DFT results

| crystal | symmetry | case | method | remark | result | measured |
|---|---|---|---|---|---|---|
| Fe7Ge4 | P-6m2, No. 187 | - | PET-OMat-S (machine-learned potential) | - | atomic volume 13 Å3/atom | - |
| VTiO4 | Pmn21, No. 31 | - | r2SCAN+D3(BJ)-ATM | doubtful: it includes the strain energy of another functional's geometry | formation energy -3.0 eV/atom | - |
| Ag6GeCrS8 | Pm, No. 6 | -1% equibiaxial strain in (010) | PBEsol | - | longest S bond length in the first coordination shell 2.492 Å; ε⊥ (normal to the (010) plane) 1.426 % | - |
| SnHfO4 | P21212, No. 18 | - | PBEsol | - | electron effective mass 0.37 m0 | - |
| monoclinic hafnia | - | shear strain of +5.4% between the [100] and [010] directions | PBE | doubtful | mh* (harmonic average over directions) 2.422 m0 | - |
| Pt2Fe | I4/mmm, No. 139 | - | PBE | - | density of states N(E) averaged over approximately EF ± 0.2 eV 0.665 states/eV per atom; ⟨vF⟩ 5.473 10⁵ m/s; spin polarization near the Fermi level -30.81 %; largest single-site spin moment (m_max) 2.982 μB | - |
| boron phosphide | R3m, No. 160 | - | LDA | - | atomic volume 15 Å3/atom | BP (F-43m): volume 11.68 Å³/atom (diffraction) |
| Ga6N5P | P3m1 | - | GFN1-xTB (tight binding) | - | atomic volume 15 Å3/atom | - |